| crystal | symmetry | functional | result | experiment |
|---|---|---|---|---|
| Sm3SbO7 | Cmcm | DFT-r2SCAN | clamped-ion dielectric permittivity ε(∞) 4.06; min. optical phonon freq. (Γ point) 31 cm-1; frequency of the highest optical mode at the Γ point (LO–TO splitting included) 757 cm-1 | - |
| MgTa2O6 | P42/mnm | DFT-r2SCAN | clamped-ion dielectric permittivity ε(∞) 4.69; min. optical phonon freq. (Γ point) 24 cm-1; frequency of the highest optical mode at the Γ point (LO–TO splitting included) 890 cm-1 | - |
| wolframite-type InO4Ta | - | DFT-HSE06 | clamped-ion dielectric permittivity ε(∞) 4.24; min. optical phonon freq. (Γ point) 109 cm-1; frequency of the highest optical mode at the Γ point (LO–TO splitting included) 831 cm-1 | - |
| Nd6O12Os | R-3 | HSE06, on the structure from r2SCAN | clamped-ion dielectric permittivity ε(∞) 4.44 | - |
| Hg3Mo2O9 | P21/m | DFT-HSE06 | clamped-ion dielectric permittivity ε(∞) 3.05; min. optical phonon freq. (Γ point) 11 cm-1; frequency of the highest optical mode at the Γ point (LO–TO splitting included) 1019 cm-1 | - |
| zircon-type AsO4Y | - | DFT-HSE06 | clamped-ion dielectric permittivity ε(∞) 3.19; min. optical phonon freq. (Γ point) 103 cm-1; frequency of the highest optical mode at the Γ point (LO–TO splitting included) 954 cm-1 | - |
| Mg3O8V2 | Cmce | DFT-r2SCAN | clamped-ion dielectric permittivity ε(∞) 3.56; min. optical phonon freq. (Γ point) 144 cm-1; frequency of the highest optical mode at the Γ point (LO–TO splitting included) 959 cm-1 | - |
| Hf3O8Sn | P-1 | DFT-r2SCAN | clamped-ion dielectric permittivity ε(∞) 4.49; min. optical phonon freq. (Γ point) 81 cm-1; frequency of the highest optical mode at the Γ point (LO–TO splitting included) 791 cm-1 | - |
| As2Ga4O9 | Pbam | DFT-r2SCAN | clamped-ion dielectric permittivity ε(∞) 3.75; min. optical phonon freq. (Γ point) 93 cm-1; frequency of the highest optical mode at the Γ point (LO–TO splitting included) 941 cm-1 | - |
| 8H hexagonal perovskite Ba2CrO6Ta | - | PBEsol+U, on the structure from r2SCAN | clamped-ion dielectric permittivity ε(∞) 5.35 | - |
| La2O5Ti | Pnma | DFT-r2SCAN | clamped-ion dielectric permittivity ε(∞) 4.24; min. optical phonon freq. (Γ point) 47 cm-1; frequency of the highest optical mode at the Γ point (LO–TO splitting included) 849 cm-1 | - |
| calcio-olivine (Ca2O4Si) | - | DFT-r2SCAN | clamped-ion dielectric permittivity ε(∞) 2.82; min. optical phonon freq. (Γ point) 77 cm-1; frequency of the highest optical mode at the Γ point (LO–TO splitting included) 1013 cm-1 | - |
| Ca2Fe7O11 | C2/m | HSE06, on the structure from r2SCAN | clamped-ion dielectric permittivity ε(∞) 10.22 | - |
| HfMgN2 | R-3m | DFT-r2SCAN | clamped-ion dielectric permittivity ε(∞) 7.18; min. optical phonon freq. (Γ point) 156 cm-1; frequency of the highest optical mode at the Γ point (LO–TO splitting included) 675 cm-1 | - |
| CsCuSe3Zr | Cmcm | DFT-r2SCAN | clamped-ion dielectric permittivity ε(∞) 8.51 | - |
| pyrochlore Ho2O7Ti2 | - | PBE0 | clamped-ion dielectric permittivity ε(∞) 4.87; min. optical phonon freq. (Γ point) 12 cm-1; frequency of the highest optical mode at the Γ point (LO–TO splitting included) 807 cm-1 | - |
| ordered Hf0.75Ti0.25O2 | P-1 | DFT-r2SCAN | clamped-ion dielectric permittivity ε(∞) 5.04; min. optical phonon freq. (Γ point) 76 cm-1; frequency of the highest optical mode at the Γ point (LO–TO splitting included) 817 cm-1 | - |
| LaO3Y | Ibca | DFT-HSE06 | clamped-ion dielectric permittivity ε(∞) 3.63; min. optical phonon freq. (Γ point) 74 cm-1; frequency of the highest optical mode at the Γ point (LO–TO splitting included) 599 cm-1 | - |
| Er2GeO5 | C2/c | DFT-HSE06 | clamped-ion dielectric permittivity ε(∞) 3.15; min. optical phonon freq. (Γ point) 68 cm-1; frequency of the highest optical mode at the Γ point (LO–TO splitting included) 857 cm-1 | - |
| O8V2Zn3 | Cmce | DFT-r2SCAN | clamped-ion dielectric permittivity ε(∞) 4.59; min. optical phonon freq. (Γ point) 100 cm-1; frequency of the highest optical mode at the Γ point (LO–TO splitting included) 929 cm-1 | - |
| BC4CuN4 | P-43m | DFT-r2SCAN | clamped-ion dielectric permittivity ε(∞) 3.12; min. optical phonon freq. (Γ point) 83 cm-1; frequency of the highest optical mode at the Γ point (LO–TO splitting included) 2315 cm-1 | - |
| alpha-PbO2-type F2Mg | - | DFT-r2SCAN | clamped-ion dielectric permittivity ε(∞) 1.97; min. optical phonon freq. (Γ point) 149 cm-1; frequency of the highest optical mode at the Γ point (LO–TO splitting included) 625 cm-1 | F2Mg (rutile, P42/mnm): electronic permittivity = 1.9 |
| Ga2O4Zn spinel | - | DFT-r2SCAN | clamped-ion dielectric permittivity ε(∞) 3.84; min. optical phonon freq. (Γ point) 133 cm-1; frequency of the highest optical mode at the Γ point (LO–TO splitting included) 709 cm-1 | electronic permittivity = 3.78 (single crystal, infrared ellipsometry) |
| murdochite-type MnNi6O8 | - | HSE06, on the structure from r2SCAN+U | clamped-ion dielectric permittivity ε(∞) 5.00 | - |
| GeO5Y2 | C2/c | DFT-HSE06 | clamped-ion dielectric permittivity ε(∞) 3.14; min. optical phonon freq. (Γ point) 81 cm-1; frequency of the highest optical mode at the Γ point (LO–TO splitting included) 854 cm-1 | - |
| baddeleyite-type NOTa | - | DFT-HSE06 | clamped-ion dielectric permittivity ε(∞) 7.14; min. optical phonon freq. (Γ point) 132 cm-1; frequency of the highest optical mode at the Γ point (LO–TO splitting included) 857 cm-1 | - |
| Mo2O8Zr | C2/m | DFT-r2SCAN | clamped-ion dielectric permittivity ε(∞) 4.22 | - |
| scheelite-type CaMoO4 | - | DFT-r2SCAN | clamped-ion dielectric permittivity ε(∞) 3.75; min. optical phonon freq. (Γ point) 113 cm-1; frequency of the highest optical mode at the Γ point (LO–TO splitting included) 916 cm-1 | - |
| SrZn2O3 | Immm | DFT-r2SCAN | clamped-ion dielectric permittivity ε(∞) 4.14; min. optical phonon freq. (Γ point) 96 cm-1; frequency of the highest optical mode at the Γ point (LO–TO splitting included) 647 cm-1 | - |
| Ca2O7V2 | P-1 | DFT-r2SCAN | clamped-ion dielectric permittivity ε(∞) 3.78; min. optical phonon freq. (Γ point) 63 cm-1; frequency of the highest optical mode at the Γ point (LO–TO splitting included) 992 cm-1 | - |
| CaMn2O4 marokite | - | HSE06, on the structure from r2SCAN | clamped-ion dielectric permittivity ε(∞) 4.78 | - |
| FO3SeTb | P2_1/m | DFT-HSE06 | clamped-ion dielectric permittivity ε(∞) 2.69; min. optical phonon freq. (Γ point) 46 cm-1; frequency of the highest optical mode at the Γ point (LO–TO splitting included) 932 cm-1 | - |